DFT results

At the r2SCAN meta-GGA level, GdKSiTe₄ (space group Pnma) shows a mean atomic volume of 38.0 A^3/atom.
At the r2SCAN meta-GGA level, AgIn₂LiTe₄ (space group P222₁) shows a mean atomic volume of 33.7 A^3/atom.
When Cd2Pr (P-3m1) is measured, the volume is 25.29 Å³/atom (diffraction). At the DFT (PBE) level, Cd₂Pr (space group Fd3̄m) shows a mean atomic volume of 25.9 A^3/atom.
At the r²SCAN+rVV10 level, AuBi₂CuK₄ (space group C2/m) shows a mean atomic volume of 33.5 A^3/atom.
According to r2SCAN meta-GGA, LiN₂Nb (space group Fdd2) has a mean atomic volume of 10.2 A^3/atom.
According to r2SCAN meta-GGA, Ir₂RuS₄ (space group C2/m) has a mean atomic volume of 16.2 A^3/atom.
At the r2SCAN meta-GGA level, BSV₂ (space group P6₃/mmc) shows a mean atomic volume of 11.5 A^3/atom.
According to DFT (PBE), Ba3PbS (space group R-3) has a mean atomic volume of 46.4 A^3/atom.
In experiments on F6MnPt (R-3), the volume is 13.30 Å³/atom (diffraction). At the r2SCAN meta-GGA level, F₆MnPt (space group C2/m) shows a mean atomic volume of 25.4 A^3/atom.
At the r²SCAN+rVV10 level, Cl₆Li₂Tc (space group R3̄) shows a mean atomic volume of 21.1 A^3/atom.
At the r2SCAN meta-GGA level, In₃IrLaMg (space group Cmcm) shows a mean atomic volume of 23.8 A^3/atom.
At the r2SCAN meta-GGA level, CoScSi₂ (space group Cmcm) shows a mean atomic volume of 14.8 A^3/atom.